| compound | space group | case | experimental value | functional | remark | result |
|---|---|---|---|---|---|---|
| Cs2 I4 In1 Na1 | P2/m | - | - | GGA-PBEsol | - | mean electron effective mass 0.51 m_e |
| Sr2PdAg | P4/mmm | - | - | HSE | - | volume 28.6 Å³/atom |
| full-Heusler ScPd2Sn | - | +3% axial strain along [001] at fixed cross-section | unstrained ScPd2Sn (Fm-3m): resistivity 86.38 μΩ cm (polycrystal, 300 K, ac van der Pauw four-probe) | r²SCAN | - | phonon-limited resistivity at 300 K 57.5 μΩ cm |
| Ta2WB6 | R-3m | - | - | PET-OMat-S (machine-learned potential) | without LO-TO splitting | highest zone-center phonon frequency 819 cm-1 |
| C2 Cd1 Ni1 O6 | R-3 | ε_biax = +2% in the (0001) plane | - | r²SCAN | - | lowest optical phonon at the zone centre (negative if imaginary) 135.7 cm⁻¹ |
| H2 Hf1 Te1 | I4mm | - | - | GGA-PBEsol | - | bulk modulus 86 GPa |
| Al4 Ga1 P3 Se3 | Pmm2 | - | - | HSEsol | - | mean electron effective mass 0.37 m_e |
| Ga1 Mg2 | P-62m | at the lattice parameters of Mg2Si | - | TPSS | - | calculated band gap 0.00 eV |
| N1 Sc1 Sn1 Zr1 | P-6m2 | - | - | GGA-PBEsol | without LO-TO splitting | highest zone-center phonon frequency 507 cm-1 |
| Au1 Pd2 V1 | P4/mmm | +1.5% axial strain along [100] at fixed cross-section | - | AM05 | - | density of states within about 0.2 eV of the Fermi level 0.887 states/eV per atom; mean Fermi velocity 4.088 10⁵ m/s |
| Se6 Sn2 V1 | R-3 | - | - | LDA | not the ground state; doubtful | formation energy -0.42 eV/atom |
| Al1 Y2 Zn1 | P4/mmm | - | - | GGA-PBEsol | - | density of states within about 0.2 eV of the Fermi level 0.597 states/eV per atom; mean Fermi velocity 3.496 10⁵ m/s; shear modulus (Hill average) 41.20 GPa; Young's modulus (Hill average) 102.8 GPa; Drude plasma energy (mean over directions) 3.326 eV; Drude plasma energy (in the basal plane) 3.417 eV |
| Hf2O | P-3m1 | - | - | optB88-vdW | - | resistivity times mean free path, ρλ (in the basal plane) 24.10 10⁻¹⁶ Ω m²; resistivity times mean free path, ρλ (along c) 13.32 10⁻¹⁶ Ω m² |
| Se2 Te1 | C2/m | ε_biax = -3% in the (100) plane | - | PBE0 | - | calculated smallest direct gap 2.022 eV |
| Au3 Pt2 | R-3m | ε_biax = -1% in the (0001) plane | - | EAM (force field) | - | lowest optical phonon at the zone centre (negative if imaginary) 27.42 cm⁻¹ |
| C3 Mo2 Ti1 V3 | P3m1 | - | - | HSE | - | density of states within about 0.2 eV of the Fermi level 0.404 states/eV per atom |
| F1 K2 O2 Rh1 | P-3m1 | - | - | RPA@r2SCAN | - | formation energy -1.76 eV/atom |
| Sc2PdSi2 | P4/mbm | - | - | GGA-PBEsol | without LO-TO splitting | highest zone-center phonon frequency 413 cm-1 |
| Ga1 Pd1 Ru1 Zr1 | F-43m | - | - | HISS | - | calculated band gap 0.00 eV |
| Hg5 Mg2 S7 | R3m | applied [0001]–[1-100] shear of +4.5% | - | HSE | - | calculated smallest direct gap 0.985 eV; energy relative to the unstrained cell 2.615 meV/atom; shear stress 0.748 GPa |
| LaPO4 | I41/a | on the lattice of LaAsO4 | unstrained LaPO4 (P21/c): optical gap 8.0 eV (host exciton creation energy near 10 K) | vdW-DF-cx | - | calculated band gap 4.01 eV |
| Cd1 Pb1 S4 Sn2 | C2/m | - | - | GGA-PBEsol | - | shear modulus (Hill average) 25.37 GPa; Young's modulus (Hill average) 66.42 GPa; Poisson's ratio (Hill average) 0.309; longitudinal speed of sound in a polycrystal 3.883 km/s; transverse speed of sound in a polycrystal 2.041 km/s |
| Cd4 Mg1 S1 Se4 | Imm2 | - | - | r²SCAN | - | formation energy -0.92 eV/atom |
| Au1 Bi1 Ca2 | Fm-3m | - | - | SOGGA | without LO-TO splitting | highest zone-center phonon frequency 178 cm-1 |